Calculated properties

Calculations on K2BaSnTe4 [I-42m] with r2SCAN yield an E_form of -1.2 eV atom⁻¹. Calculations on YCoAl [Cmcm] with r2SCAN yield an E_form of -0.3 eV atom⁻¹. With r2SCAN+rVV10, we obtain for K2NiF4-type rubidium tetrafluorozincate [I4/mmm] a volumetric mass density of 4.54 g/cm³, an energy relative to the most stable decomposition products of -10 meV atom⁻¹ and a cohesive energy of 3.89 eV atom⁻¹. Calculations on lithium tetrathioantimonate [I-42m] with r2SCAN+rVV10 yield an E_form of -0.9 eV atom⁻¹. With r2SCAN+rVV10, we obtain for Ba4CdZnP4 [Cm] a computed band gap of 0.8 eV. With r2SCAN+U, we obtain for NiMn2GeO6 [R3] a net magnetization of 0.6 Bohr magnetons per atom. With r2SCAN, we obtain for SnNbS3 [P21/c] an E_form of -0.9 eV atom⁻¹. Calculations on Gd4BiAuO4 [Cmmm] with r2SCAN yield a volumetric mass density of 9.30 g/cm³ and a cohesive energy of 6.15 eV atom⁻¹. Calculations on K2CoTiO4 [I-4] with r2SCAN+U yield a net magnetization of 0.0 Bohr magnetons per atom. Calculations on Na8Sr3MgNi4F24 [P1] (element: Na) with r2SCAN+U yield a mean Na–host binding energy of 5.48 eV, an average voltage for full Na extraction of 5.48 V, a (V_filled − V_empty)/V_empty for Na insertion of 14.9 %, an E_hull of the fully Na-depleted phase (that phase excluded from the hull) of 70 meV atom⁻¹ and a theoretical gravimetric energy density (Na-ion cathode) of 1012 Wh/kg. With r2SCAN, we obtain for CuMnO(SO4) [C2/c] an E_form of -1.4 eV atom⁻¹. With r2SCAN, we obtain for NbVC2 [R-3m] (non-spin-polarized) a computed band gap of 0.0 eV. In experiments on RbBF4 (Pnma), the volume is 15.61 Å³/atom (diffraction). With r2SCAN, we obtain for RbBF4 [I41/amd] an average volume per atom of 15 A^3/atom. With r2SCAN, we obtain for Ni2Al2Si3 [I4/mmm] an E_form of -0.4 eV atom⁻¹. Calculations on Sr3Mg2Cu2P4 [P-3m1] with r2SCAN yield a net magnetization of 0.0 Bohr magnetons per atom. As measured, RbH2PO4 (Fdd2) has a volume of 13.04 Å³/atom (diffraction). With r2SCAN+rVV10, we obtain for ferroelectric RbH2PO4 [Fdd2] an average volume per atom of 13 A^3/atom. Calculations on Mo(OH)3 [P-1] with PBE yield an E_form of -1.2 eV atom⁻¹. With HSE06, we obtain for Li2SrCl4 [I-42m] a computed smallest direct band-gap energy Eg,dir of 6.30 eV. Calculations on KBeSb [P-6m2] with r2SCAN yield a donor level depth EC − ED (hydrogenic model) of 103.81 meV, an effective Bohr radius of a hydrogenic donor of 7.5 angstrom and a static permittivity εs in the screened Coulomb potential of a point charge of 9.2. With DD-r2SCANH with spin-orbit coupling, we obtain for Zn3(SO4)2(TeO3) [P1] a DD-r²SCANH Eg(min. direct) − Eg(fundamental) of 0.01 eV. Calculations on CsRbCuP [Ama2] with HSE06 yield a computed smallest direct band-gap energy Eg,dir of 1.85 eV. With Slack's formula on r2SCAN+rVV10's elastic constants, we obtain for Rb3(OH)3·2H2O [Pm] a lattice thermal conductivity at 300 K from the Slack model of 0.4 W/mK. Calculations on Sr3TiIrO7 [I4mm] with r2SCAN (remark: the magnetic order is undecided) yield a largest atomic magnetic moment of 0.46 μ_B, a Js of 0.07 T, an unsigned degree of spin polarisation at EF of 76 % and an energy advantage of parallel spin alignment over the best alternative arrangement of 0.0 meV per magnetic atom. With r2SCAN, we obtain for Lu2Zn17 [R-3m] a bulk modulus B of 98 GPa. As measured, RbLiF2 (C2/c) has a volume of 15.92 Å³/atom (diffraction). Calculations on RbLiF2 [Cmce] with PBE yield an average volume per atom of 17 A^3/atom. Experimentally, BaMg2Sb2 (P-3m1) has a density of 4.47 g/cm³ (Al2CaSi2 type, X-ray density). With r2SCAN, we obtain for BaMg2Sb2 [P-3m1] a volumetric mass density of 4.38 g/cm³, an energy relative to the most stable decomposition products of -112 meV atom⁻¹ and a cohesive energy of 3.08 eV atom⁻¹. With r2SCAN+U, we obtain for CeRe2O7 [Cmcm] (remark: the magnetic order is undecided) a largest atomic magnetic moment of 0.96 μ_B, a Js of 0.20 T, an unsigned degree of spin polarisation at EF of 20 % and an energy advantage of parallel spin alignment over the best alternative arrangement of -7 meV per magnetic atom. Measurements on CsSbSe2 (P21/c) find a volume of 35.65 Å³/atom (diffraction). Calculations on CsSbSe2 [C2/c] with r2SCAN+rVV10 yield an average volume per atom of 40 A^3/atom. Calculations on calcium tetrafluoroberyllate [Cmcm] with r2SCAN0 yield a net magnetization of 0.0 Bohr magnetons per atom. Calculations on KSn2IrS6 [P63/mcm] with r2SCAN yield a net magnetization of 0.0 Bohr magnetons per atom. Calculations on La4Y7Mg7Zn2 [P4mm] with r2SCAN yield an average volume per atom of 28 A^3/atom. With r2SCAN, we obtain for BC6 [R-3m] a volumetric mass density of 3.33 g/cm³, an energy relative to the most stable decomposition products of 246 meV atom⁻¹, a cohesive energy of 7.19 eV atom⁻¹ and an electronic density of states at the Fermi level N(EF) of 0.11 per eV per atom.